monoclinic Zn3Cd2MgO6(100) surface (C2, no. 5), 5.1 Å thick layer
functional: GGA-PBE
E_vac − E_VBM: 5.53 eV

monoclinic HfO2(010) surface (P21/c, no. 14), 5.2 Å thick layer
functional: AM05
E_vac − E_VBM: 3.67 eV

CuPt-ordered AlInP2(11-20) surface (R3m, no. 160), 4.0 Å thick layer
functional: PW91
E_vac − E_VBM: 5.67 eV

3R-MoS2 (R3m), sheet, 1 layer
functional: revPBE
E_vac − E_VBM: 5.82 eV
measured: MoS2 (2H monolayer, P63/mmc): ionisation energy = 6.02 eV (monolayer, UPS)

orthorhombic SnSiO4(010) surface (Cmmm, no. 65), 12.9 Å thick layer
functional: PW91
E_vac − E_VBM: 7.19 eV

monoclinic ThTe2I2 (C2/m, no. 12), free-standing 2D crystal, 2-layer
functional: r2SCAN+D3(BJ)
E_vac − E_VBM: 5.66 eV

Y2ScInN4 (Cm), (010) surface, 8.4 Å film
functional: GGA-PBE
E_vac − E_VBM: 3.43 eV

orthorhombic BiCdS2Cl(001) surface (Pnma, no. 62), 12.5 Å thick layer
functional: GGA-PBEsol
E_vac − E_VBM: 5.13 eV

trigonal GeSi2C2Sn(11-20) surface (P3m1, no. 156), 3.5 Å thick layer
functional: GGA-PBEsol
E_vac − E_VBM: 4.75 eV

orthorhombic HfSiO4(010) surface (Cmmm, no. 65), 16.4 Å thick layer
functional: HSE06@PBE
E_vac − E_VBM: 8.31 eV

rhombohedral GeTe(11-20) surface, 6.2 Å thick layer
functional: PW91
E_vac − E_VBM: 4.80 eV

GeBiSbTe4 (R3m), sheet, 2 layers
functional: LAK
remark: doubtful
E_vac − E_VBM: 5.11 eV